DFT results

Crystal & Space group & System & experiment & Theory & Remark & Result \\
\hline
Be$_4$Hg$_2$SeTe$_5$ & P3m1 & - & - & PET-OMAD-S+D3(BJ) (machine-learned potential) & - & heat of formation -0.18 eV/atom \\
BiF$_5$Ni & C2/c & 90° spin spiral & - & HSE06 & - & computed bandgap energy 5.29 eV \\
C$_{11}$H$_{17}$NO$_3$ & P1 & - & - & r2SCAN+D3(BJ) & doubtful & hole effective mass (harmonic mean over directions) 4.774 m_0 \\
InO$_4$Ru & P2$_1$/c & under biaxial strain of +3% in the (001) plane & - & HSE06 & - & maximum site-projected spin moment 2.120 μ_B \\
ErZn$_5$ & P6/mmm & - & volume = 17.54 Å³/atom (diffraction) & PBEsol & - & average volume per atom 16.4 Å^3/atom \\
Al$_2$As$_2$In$_3$Sb$_3$ & R3m & under biaxial strain of -3% in the (0001) plane & - & r2SCAN & - & strain-induced change in total energy 19.41 meV atom⁻¹; mean in-plane stress (negative in compression) -3.556 GPa \\
titanium dioxide(B) & C2/m & - & TiO2 (anatase, I41/amd): electron mass = 1 m_e (single crystal) & PBEsol & - & CBM effective mass 2.00 m_0 \\
monoclinic HfGaNaTe₄ & Cm, No. 8 & - & - & SevenNet-0 (machine-learned potential) & - & lowest q = 0 optical phonon frequency ν$_{opt}$ (minus sign if imaginary) 37.28 1/cm \\